Simulation summary

scheelite ZrGeO4 by optB88-vdW → incompressibility 212 GPa [experiment: bulk modulus = 238 GPa]
Li2Pt3B (space group P4332) by revPBE → length of lattice vector a 6.868 Å [experiment: a = 6.755 Å]
LaB4 (space group P4/mbm) by r²SCAN+D3 → atomic volume 11.1 Å3/atom [experiment: volume = 11.21 Å³/atom (diffraction)]
A15 Ti3Ir by PBE+D3 → length of lattice vector a 4.947 Å [experiment: a = 5.008 Å (polycrystal, 295 K, powder XRD)]
V2C (space group Pbcn) by DFT-LDA → E_form -0.54 eV/atom [experiment: V2C (phase not stated): formation enthalpy = -146 kJ/mol, or -0.504 eV/atom (298 K)]
tetragonal Heusler Rh2FeSn by GGA-PBEsol → E_form -0.27 eV/atom
honeycomb Li2IrO3 by AM05 → atomic volume 9.0 Å3/atom
211 MAX phase Nb2AlC by B3LYP (remark: the same as without the splitting, since it is a metal in B3LYP) → highest zone-center phonon frequency with LO-TO splitting 626 cm-1
Pb4(BO3)2(SO4) (space group P21/c) by HSEsol → atomic volume 14.4 Å3/atom [experiment: volume = 14.55 Å³/atom (294 K, diffraction)]
2H-SnS2 (space group P-3m1) by r²SCAN+D4 (remark: the highest of several in any direction) → longitudinal-optical (LO) phonon frequency at the Brillouin zone center 359 cm-1
wurtzite CdSe (space group P63mc) by B3LYP → computed energy gap 1.57 eV [experiment: band gap = 1.7 eV (hexagonal)]
AuGa2 (space group Fm-3m) by BEEF-vdW → E_form -0.19 eV/atom